We ran DFT (LDA) on rutile vanadium(IV) oxide (space group P42/mnm) and found that its volume is 9 Å³ per atom. Experiment gives it a volume of 9.77 Å³/atom (diffraction). When In substituting for Cu (5-fold site) in YBa2Cu3O7 (space group Pmmm) (16.7% In) is calculated with DFT-r2SCAN, the density of states within about 0.4 eV of the Fermi level is 0.178 states/eV per atom. When a (1 0 0) slab of Mn2Au5 (space group C2/m) (9.0 Å film) is calculated with DFT (LDA), the density of states within about 0.2 eV of the Fermi level is 0.473 states/eV per atom, the spin polarisation near the Fermi level is -34.61 % and the largest spin moment on one atom is 4.132 μB. When the (001) surface of GeSiN2O (space group P21) (4.8 Å film) is calculated with DFT-HSE06, the calculated band gap is 3.9 eV. We ran DFT-PBE on a (11-20) slab of CrNbC2 (space group P-6m2) (4.4 Å film) (remark: doubtful) and found that its density of states within about 0.2 eV of the Fermi level is 1.136 states/eV per atom. When chalcopyrite copper aluminium disulphide is calculated with DFT-HSE06, the calculated band gap is 3.0 eV. In experiments on it, the band gap is 3.45 eV. When Si substituting for Ga (site 2 of 3) in In2Ga3PAs4 (space group Cm) (1 in 9) is calculated with DFT-r2SCAN (remark: doubtful), the substitution energy is 1.5 eV. When Ge replacing In (GeIn) (next to 4 P) in In2Al3P4As (space group R3m) (1 in 8) is calculated with DFT-PBE (remark: doubtful: it includes the strain energy of another functional's geometry), the substitution energy is 1.1 eV.